Calculated properties

MS-PBEl predicts that Cu<sub>2</sub>CdVS<sub>2</sub>Se<sub>2</sub> (Fmm2) (remark: doubtful: it includes the strain energy of another functional's geometry) has a ΔH<sub>f</sub> of -0.41 eV/atom.

TPSS gives SrMgTl2 (Fm-3m) a V/N of 28.5 Å3/atom.

TM predicts that La<sub>6</sub>MoO<sub>12</sub> (R-3) (+0.75% biaxial strain in the (10-10) plane) has a calculated direct band gap of 2.577 eV.

GGA-PBEsol gives ZnCdSn3O8 (Cm) (+1.5% uniaxial strain along [010]) an energy difference ΔE with respect to the unstrained lattice of 2.030 meV/atom and a tension-positive uniaxial stress of 3.317 GPa.

WC predicts that delafossite silver indium oxide (-3% uniaxial strain along [11-20], other dimensions held) has a calculated direct band gap of 1.018 eV. Measurements on unstrained AgInO2 (3-layer polytype, R-3m) find a smallest direct gap of 3.0 eV (powder, diffuse reflectance).

HSE06 hybrid DFT gives KBa2BiO5 (Immm) (-1% biaxial strain in the (010) plane) a calculated direct band gap of 3.060 eV.

PET-MAD-S 1.6 (machine-learned potential) predicts that Pb3Zn2STe4 (Cm) (remark: without LO-TO splitting) has a maximum zone-center phonon frequency (no LO-TO splitting) of 276 1/cm.

MACE-MPA-0 (machine-learned potential) gives ZrTa2W3 (P2/m) a bulk modulus of 246 GPa.

B1WC gives zinc-blende InSb (F-43m) a calculated band gap of 0.00 eV. Measurements on it find a band gap of 0.18 eV (cubic, 300 K).

r2SCAN meta-GGA predicts that Nb2Ta (C2/m) (+0.5% uniaxial strain along [100]) has a near-Fermi-level density of states (DOS, window half-width ≈ 0.2 eV) of 1.394 states/eV per atom and an average Fermi velocity of 4.794 10⁵ m/s.

EAM (force field) predicts that L10 NiPt (P4/mmm) has a frequency of the lowest Γ-point optical mode (negative values denote imaginary frequencies) of 166.7 1/cm.

GGA-PBEsol predicts that Ta<sub>2</sub>Nb<sub>2</sub>W<sub>4</sub>B<sub>3</sub>C (Cm) has a bulk modulus of 263 GPa.

r2SCAN meta-GGA predicts that Sr2NiCu (Amm2) has an electron-phonon coupling strength λ of 0.182 and an electronic mean free path at room temperature of 12.83 nm.

HSE06 hybrid DFT predicts that LaBr<sub>2</sub>Cl (Cmcm) (remark: doubtful) has a directional harmonic mean hole mass ⟨1/m<sub>h</sub>*⟩⁻¹ of 0.858 m_0.

optB86b-vdW predicts that Rb<sub>2</sub>CP<sub>2</sub> (C2/m) has a V/N of 31.7 Å3/atom.

r2SCAN+SOC predicts that SrLaAg2As2 (P-3m1) (on the lattice of SrLaAg2Sb2) has a near-Fermi-level density of states (DOS, window half-width ≈ 0.2 eV) of 0.431 states/eV per atom.